LiScSTe (P3m1) (on the lattice of LiLuSTe) was studied in LDA (VWN), where its theoretical min. direct gap equals 1.330 eV.
La$_3$YIn$_4$O$_{12}$ (Pm) was studied in r2SCAN meta-GGA, where its volumetric mass density equals 6.963 g/cc, its mean nearest-neighbor separation equals 2.198 angstrom, its lattice constant a equals 5.670 angstrom, its b lattice parameter equals 8.217 angstrom, its c equals 5.923 angstrom and its angle between the a and c axes of the conventional cell equals 90.06 °.
Ca$_2$Pd$_2$Li (Immm) was studied in DFT (PBEsol), where its volume equals 20.8 Å3/atom.
Within r2SCAN meta-GGA, MoN$_2$ (P-6m2) (remark: without LO-TO splitting) is found to have a highest Γ-point phonon frequency of 1086 cm^-1.
Within DFT-LDA, Au$_2$CuSn (P4/mmm) is found to have an E$_{form}$ of 0.01 eV per atom.
Rb4HICl2 (Cmmm) was studied in DFT (PBEsol), where its E$_{form}$ equals -1.43 eV per atom.
Within HSE06 hybrid DFT, zinc-blende CdTe (F-43m) (+1.6% uniaxial deformation along [110], cell otherwise fixed) is found to have a theoretical energy band gap of 1.42 eV. As measured, unstrained CdTe (F-43m) has a band gap of 1.5 eV (bulk).
Ta$_2$TiRh$_9$ (P-3m1) was studied in PET-OMat-S (machine-learned potential), where its volume equals 14.6 Å3/atom.
Within BEEF-vdW, LiFeO3 (R-3) is found to have a max. atomic spin moment m$_s$ of 2.222 Bohr magnetons.
Within AM05, alpha-hexacelsian (BaAl$_2$Si$_2$O$_8$) is found to have a volume of 14.8 Å3/atom. As measured, BaAl2Si2O8 (P21/c) has a volume of 14.35 Å³/atom (diffraction).
Within HSE06 hybrid DFT, MgO (Fm-3m) (+0.75% uniaxial strain along [111]) is found to have a theoretical energy band gap of 6.55 eV. As measured, unstrained MgO (rock-salt, Fm-3m) has a band gap of 7.8 eV (approximate).
ordered Cd$_{0.25}$Hg$_{0.75}$S$_{0.25}$Se$_{0.75}$ (Pm) was studied in HSE06 hybrid DFT, where its electron effective mass equals 0.04 m_0.